Calculated properties

| formula | symmetry | system | theory | remark | result | observed |
|---|---|---|---|---|---|---|
| Mo3 Re1 S8 | Pmm2, orthorhombic | substitutional bismuth on the molybdenum site (site 1 of 3), site fraction 1/6 | MACE-MPA-0 (machine-learned potential) | doubtful: it includes the strain energy of another functional's geometry | substitutional energy 6.23 eV | - |
| Ag2Ga2S3Te | P1 | - | GGA-PBE | - | theoretical band gap Eg 0.71 eV | - |
| Ga1 In1 Mg1 O4 | R3m, rhombohedral | (11-20) facet, film 5.0 angstroms in thickness | PET-OMat-S (machine-learned potential) | - | surface energy 1.14 J/m^2 | - |
| H1 In1 O2 | Pmn2₁, orthorhombic | - | GGA-PBEsol | - | theoretical widest band gap in the vicinity of the Fermi level 1.659 eV; theoretical electronic gap between occupied and empty levels 1.659 eV | optical gap 3.7 eV (at an unstated temperature, by diffuse reflectance, on a powder) |
| S2 W1 | P6₃/mmc, hexagonal | substitutional bismuth on the sulfur site, site fraction 1/16 | GGA-PBEsol | doubtful: the moment doesn't fit the electron count, so bands are partly filled on this k-mesh | total spin magnetic moment of the cell 0.813 μ_B; max. atomic spin moment ms 0.230 μ_B | - |
| As1 Bi1 Ga2 | P3m1, trigonal | (11-20) facet, film 6.5 angstroms in thickness | GGA-PBE | - | electron affinity 4.36 eV | - |
| C4 Pb1 Si4 Sn1 | R3m, rhombohedral | nanosheet, 1-layer slab | rev-vdW-DF2 | doubtful | vacuum work function 4.85 eV | - |
| tetragonal PtS | - | - | GGA-PBE | - | V/N 19.0 A^3/atom | volume 18.36 Å³/atom (diffraction) |
| full-Heusler VMn₂Si | - | (110) facet, film 4.0 angstroms in thickness | GGA-PBEsol | doubtful | average distance from each atom to its closest neighbor 2.359 Å; geometric slab thickness excluding atomic radii 2.245 Å; shortest interatomic distance 2.347 Å | - |
| Co1 Cu1 Ni1 Rh1 | Pmm2, orthorhombic | - | GGA-PBE | - | DOS near EF (about ±0.4 eV) 1.287 states/eV per atom; near-EF spin polarization -52.41 %; max. atomic spin moment ms 1.890 μ_B; mixing enthalpy with respect to Pmm2 RhCo₂Ni and Pmm2 RhCu₂Ni 67.92 meV/atom | - |
| CoNiSi4 | P4/mmm | - | GGA-PBEsol | - | E_form -0.54 eV/atom | - |
| AlN | F-43m | (110) surface, 9.3 Å film | r²SCAN | - | electron affinity 2.69 eV | AlN (phase not stated): electron affinity 1.9 eV (clean surface, approximate) |
| NiPdGe2 | Pmn21 | (100) surface, 7.0 Å film | r²SCAN | - | average distance from each atom to its closest neighbor 2.365 Å; geometric slab thickness excluding atomic radii 5.203 Å; shortest interatomic distance 2.286 Å | - |
| Ca2 Sn1 Zn1 | Amm2, orthorhombic | (010) facet, film 6.5 angstroms in thickness | GGA-PBE | - | surface energy 0.67 J/m^2 | - |
| Hf2 O8 Ti1 Zr1 | P-42m, tetragonal | - | GGA-PBE | doubtful: the cell and its end members may not have kept one structure | mixing enthalpy with respect to Pban HfZrO₄ and Pban HfTiO₄ -7.194 meV/atom | - |
| B1 MgO | - | - | GGA-PBE | doubtful: it includes the strain energy of another functional's geometry | E_form -2.67 eV/atom | formation enthalpy -601.5 kJ/mol (periclase, 298 K, assessed for consistency with phase equilibria) |